{"formula": "HfTa2NbC4", "sg": "R3m, rhombohedral", "case": "(11-20)-oriented surface, thickness t = 7.9 Å", "xc": "HISS", "calculated bandgap energy [eV]": 0.00}
{"formula": "SrAs2Se3S", "sg": "P1, triclinic", "xc": "DD-r2SCANH", "calculated bandgap energy [eV]": 1.96}
{"formula": "Cs2BiF6", "sg": "P-3m1, trigonal", "case": "(10-10)-oriented surface, thickness t = 5.6 Å", "xc": "HSE06", "calculated bandgap energy [eV]": 0.00}
{"formula": "HfN", "case": "(11-20) slab, thickness of about 8 Å, with substitution of the outermost Hf by Mo", "xc": "HSE06", "calculated bandgap energy [eV]": 0.00}
{"formula": "PbSnO3", "sg": "R-3c, rhombohedral", "xc": "HSE06", "calculated bandgap energy [eV]": 2.98, "lab value": "PbSnO3 (Fd-3m): band gap = 2.8 eV (powder, UV-vis diffuse reflectance)"}
{"formula": "Ti3Al", "sg": "I4/mmm, tetragonal", "case": "(100)-oriented surface, thickness t = 5.9 Å", "xc": "HSE06", "calculated bandgap energy [eV]": 0.00, "lab value": "bulk Ti3Al (P63/mmc): band gap = 0 eV (metallic, no gap)"}
{"formula": "BaSr2TaN3", "sg": "Amm2, orthorhombic", "xc": "HSE06", "calculated bandgap energy [eV]": 1.53}
{"formula": "CaIrGaAl", "sg": "C2/m, monoclinic", "case": "(001)-oriented surface, thickness t = 7.1 Å", "xc": "HSE06", "calculated bandgap energy [eV]": 0.00}
{"formula": "Ti2Ni3Cu3", "sg": "R32, rhombohedral", "case": "(10-10)-oriented surface, thickness t = 3.9 Å", "xc": "LDA", "calculated bandgap energy [eV]": 0.00}
{"formula": "IrCo4Al5", "sg": "P4/mmm, tetragonal", "xc": "HSE12s", "calculated bandgap energy [eV]": 0.00}
{"formula": "CeRuSn", "sg": "C2/m, monoclinic", "case": "(001)-oriented surface, thickness t = 19.2 Å", "xc": "HSE12s", "calculated bandgap energy [eV]": 0.00}
{"formula": "BaTeSe", "sg": "Imm2, orthorhombic", "xc": "HSE06", "calculated bandgap energy [eV]": 0.00}
{"formula": "BaMg2Ag4Zn", "sg": "R-3m", "case": "(11-20) surface, 11.5 Å film", "xc": "HSE06", "calculated bandgap energy [eV]": 0.00}
{"formula": "InAlPSb", "sg": "P3m1, trigonal", "case": "(11-20)-oriented surface, thickness t = 4.2 Å", "xc": "HSE06@PBE", "calculated bandgap energy [eV]": 2.36}
{"formula": "TaMnRuGa", "sg": "F-43m, cubic", "case": "(110)-oriented surface, thickness t = 4.3 Å", "xc": "PBEsol+SOC", "calculated bandgap energy [eV]": 0.00}
{"formula": "V8Au", "sg": "I4/mmm, tetragonal", "case": "(100)-oriented surface, thickness t = 4.4 Å", "xc": "PBEsol", "calculated bandgap energy [eV]": 0.00}
{"formula": "Ca4Mg", "sg": "P-421c", "xc": "WC", "calculated bandgap energy [eV]": 0.00}
{"formula": "half-Heusler HfRhAs", "case": "(110)-oriented surface, thickness t = 12.7 Å", "xc": "HSE06", "calculated bandgap energy [eV]": 0.35}
{"formula": "Ba2CuAu4Sb3", "sg": "P-4m2", "xc": "HSE06", "calculated bandgap energy [eV]": 0.00}
{"formula": "Nb2WSi3Ge3", "sg": "C2", "xc": "HSE06", "calculated bandgap energy [eV]": 0.00}
{"formula": "Sc2InAl2N5", "sg": "Imm2, orthorhombic", "case": "(010)-oriented surface, thickness t = 6.6 Å", "xc": "HSE06", "calculated bandgap energy [eV]": 2.70}
{"formula": "Ba2Mg2P2O", "sg": "I4/mmm", "xc": "r²SCAN", "calculated bandgap energy [eV]": 0.73}
{"formula": "SrRhGa", "sg": "P4/nmm, tetragonal", "case": "(100)-oriented surface, thickness t = 13.1 Å", "xc": "r2SCAN+SOC", "calculated bandgap energy [eV]": 0.00}
{"formula": "Mg2Cd2S3Te", "sg": "P3m1, trigonal", "case": "(11-20)-oriented surface, thickness t = 10.5 Å", "xc": "HSE06", "calculated bandgap energy [eV]": 2.31}